{"compound": "tetragonal SrZrO3", "method": "PBEsol", "lattice parameter a [Å]": 5.744, "c [Å]": 8.332, "crystallographic density D_x [g/cm³]": 5.481, "average nearest-neighbor distance [Å]": 2.187, "d_min(Sr–first shell) [Å]": 2.593, "maximum first-shell Sr–neighbour separation r_max [Å]": 2.872, "measured": "a = 5.85, c = 8.295 Å (tetragonal, high-temperature form, above 900 C), density = 5.3 g/cm³ (tetragonal perovskite, 1173 K, theoretical density)"}
{"compound": "InN", "method": "rev-vdW-DF2", "bulk elastic modulus [GPa]": 124, "measured": "bulk modulus = 126 GPa (powder)"}